TiMo2Sn intermetallic [P4_2/mmc] / r²SCAN / bulk modulus: 194 GPa
lutetium magnesium tantalum oxide (LuMg2TaO6) [R3] / DD-r2SCANH with spin-orbit coupling / excess of the least direct gap over the band gap by DD-r2SCANH: 0.06 eV
B2 VFe, spin-unpolarized / GGA-PBE / volume: 11.8 Å³/atom; vs experimental value: VFe (Pm-3m): volume = 12.32 Å³/atom (diffraction)
Ge (germanium) [I4/mmm] / r²SCAN / density: 5.87 g/cm³ / energy above competing phases: 300 meV/atom / cohesive energy: 3.58 eV/atom / states at Fermi level: 0.36 per eV per atom; vs experimental value: Ge (Fd-3m): cohesive energy = 3.85 eV per atom (experimental); Ge (fcc, Fd-3m): density = 5.32 g/cm³ (293 K)
MgSnP2 [Cc] / r2SCANh / computed band gap: 2.24 eV
Pb8FeSi6O21 [C2/c] / r2SCAN+U+rVV10 (remark: the magnetic order is undecided) / net magnetic moment: 0.11 μB/atom
Cs2ThI3Cl3 [P3m1] / HSE / computed band gap: 4.35 eV
Ni4SiP3 [Pm], spin-unpolarized / r²SCAN / shear modulus: 69 GPa / Young's modulus: 181 GPa